DFT results

According to DFT (PBEsol), TaVSe₅ (P1̄, No. 2) has a V/N of 21.1 Å³ per atom. According to DFT (PBEsol), LaAsS₄ (I4₁/a, No. 88) has a V/N of 22.8 Å³ per atom. According to PET-MAD-S 1.6 (machine-learned potential), Mg₂AgAlS₄ (Aem2, No. 39) has a V/N of 22.0 Å³ per atom. According to PET-MAD-S 1.6 (machine-learned potential), TaGeNi₁₂Ga₂ (I4/mmm, No. 139) has a V/N of 11.3 Å³ per atom. At the rev-vdW-DF2 level, CrMn3Te8 (R-3m) shows a V/N of 25.7 Å³ per atom. At the DFT (PBEsol) level, HgMg₃S₃Te (P3m1, No. 156) shows a V/N of 25.7 Å³ per atom. According to EAM (force field), Ti₂TaMoCu₂ (P4mm, No. 99) has a V/N of 15.6 Å³ per atom. At the r2SCAN meta-GGA level, Nb₆AlPb (Pm3̄, No. 200) shows a V/N of 18.3 Å³ per atom. At the SevenNet-0 (machine-learned potential) level, Ga4AlBAs6 (P3m1) (+2% biaxial strain in the (11-20) plane) shows a V/N of 22.3 Å³ per atom. At the r2SCAN meta-GGA level, TaMoSi3C5 (P3m1) shows a V/N of 11.6 Å³ per atom. At the r2SCAN meta-GGA level, copper indium telluride (Pmn2₁, No. 31) (+3% biaxial strain in the (001) plane) shows a V/N of 31.1 Å³ per atom. Experimentally, unstrained CuInTe2 (I-42d) has a volume of 29.33 Å³/atom (diffraction). According to MACE-MPA-0 (machine-learned potential), TiNb₃Co₇Cu (R3m, No. 160) has a V/N of 12.8 Å³ per atom. At the MACE-MPA-0 (machine-learned potential) level, Cu₂FeGaSe₄ (I4̄2m, No. 121) shows a V/N of 22.1 Å³ per atom. At the MACE-MPA-0+D3(BJ) (machine-learned potential) level, IrSbTe (P2₁3, No. 198) (+1% biaxial strain in the (111) plane) shows a V/N of 22.2 Å³ per atom. According to PET-OMat-S (machine-learned potential), YHf₄Mn₅ (P4/mmm, No. 123) has a V/N of 16.7 Å³ per atom. At the vdW-DF3-opt1 level, Rb₂SbSeCl₅ (I4mm, No. 107) shows a V/N of 28.4 Å³ per atom. At the MACE-MPA-0 (machine-learned potential) level, Ga2AlN2As (Imm2) (remark: doubtful: it relaxed to a cell whose proportions differ from the given one's by over 8%) shows a V/N of 14.7 Å³ per atom. According to DFT (PBEsol), CuAgGa₄As₂Te₄ (C222, No. 21) (at 8 GPa) has a V/N of 23.7 Å³ per atom. At the r²SCAN+rVV10 level, tungsten oxytetrachloride (I4, No. 79) shows a V/N of 22.9 Å³ per atom. Experimentally, it has a volume of 23.94 Å³/atom (diffraction). At the PET-OMat-S (machine-learned potential) level, WFeNi₆ (P4/mmm, No. 123) (at 10 GPa) shows a V/N of 11.0 Å³ per atom. At the r2SCAN meta-GGA level, Al₂Ti₂O₇ (C2/c, No. 15) (at 12 GPa) shows a V/N of 10.3 Å³ per atom. According to r²SCAN+D3(BJ), CI₂OS (P2₁/c, No. 14) has a V/N of 29.2 Å³ per atom. According to r2SCAN meta-GGA, BaCa₆ (R3̄, No. 148) has a V/N of 45.6 Å³ per atom. At the MS-PBEl level, zinc-blende CaAs shows a V/N of 39.6 Å³ per atom. As measured, CaAs (P-62m) has a volume of 26.39 Å³/atom (diffraction).